When boron nitride (space group P-6m2) is calculated with B3PW91, the computed band gap is 6.0 eV. In experiments on it, the optical gap is 6.04 eV (deep-UV cryogenic micro-photoluminescence of the exciton).

When ordered Sc0.5Ga0.5N (space group P-3m1) is calculated with PBE0, the computed band gap is 2.3 eV.

We ran GGA-PBE on LaScAl2O6 (space group P-3m1) (-0.5% biaxial strain in the (10-10) plane) and found that its computed band gap is 3.5 eV.

We ran optB88-vdW on NbSnS3Se (space group P3m1) and found that its computed band gap is 0.0 eV.

We ran RPBE on Li7NbO6 (space group R3) and found that its computed band gap is 3.9 eV.

When ZnSiPSb (space group I2_12_12_1) is calculated with HSE06, the computed band gap is 1.1 eV.

When ordered CdSe0.5Te0.5 (space group R3m) is calculated with r²SCAN0+SOC, the computed band gap is 1.6 eV.

When Cs4Si3Se3 (space group Fmm2) is calculated with LAK, the computed band gap is 0.0 eV.

When AlB2N2As (space group Cm) (on the lattice of AlB2N2P) is calculated with HSE06, the computed band gap is 2.1 eV.

When GeSi2N4 (space group P21/m) is calculated with PBE+D3, the computed band gap is 3.5 eV.

When In3AlP2As2 (space group R3m) is calculated with SCAN, the computed band gap is 0.7 eV.

When WSSe (space group P-3m1) (+2.4% uniaxial strain along [1-100], other dimensions held) is calculated with r²SCAN+rVV10, the computed band gap is 0.8 eV. In the lab, WSSe (P3m1) shows an optical gap of 1.9 eV (film, 1 layer, 0 K, photoluminescence).

We ran GGA-PBE on defect pyrochlore silver tantalate (+1.2% biaxial strain in the (110) plane) and found that its computed band gap is 0.9 eV.

We ran HSE06 on Al4NPAs2 (space group I-4) and found that its computed band gap is 1.6 eV.

We ran GW (G₀W₀@PBE) on GaAlCO (space group P6_3mc) and found that its computed band gap is 1.7 eV.

We ran HSE06@PBE on HfZrSnS6 (space group P3m1) (+2% biaxial strain in the (0001) plane, other dimensions held) and found that its computed band gap is 1.8 eV.

We ran LDA on Ca2TiBiO6 (space group Fm-3m) (on the lattice of Sr2TiBiO6) and found that its computed band gap is 0.0 eV.

When In2SeS (space group P-3m1) (-1.5% biaxial strain in the (0001) plane) is calculated with LAK, the computed band gap is 1.6 eV.

We ran GW (G₀W₀@LDA) on tungsten disulfide (space group P6_3/mmc) (+2.4% biaxial strain in the (0001) plane) and found that its computed band gap is 1.2 eV. Experimentally, WS2 (layered van der Waals crystal, P63/mmc) has a band gap of 1.4 eV (300 K, ionic liquid-gated ambipolar transistor transfer curves).

We ran HSE06@PBE on aluminum nitride (space group F-43m) (+0.8% biaxial strain in the (110) plane) and found that its computed band gap is 4.5 eV. Experimentally, unstrained AlN (zincblende, F-43m) has a band gap of 5.34 eV.

We ran r²SCAN+rVV10 on SbVTe4 (space group Pmn21) (-3% biaxial strain in the (001) plane) and found that its computed band gap is 0.0 eV.

We ran PBE+D3(BJ) on Ge2SiN4 (space group R3m) and found that its computed band gap is 2.0 eV.

We ran HSE06@PBE on Li6O2ClBr (space group P4/mmm) (+1.2% uniaxial strain along [001]) and found that its computed band gap is 6.1 eV.

When LaLuAl2O6 (space group P-3m1) (+2.25% biaxial strain in the (11-20) plane) is calculated with r²SCAN, the computed band gap is 3.9 eV.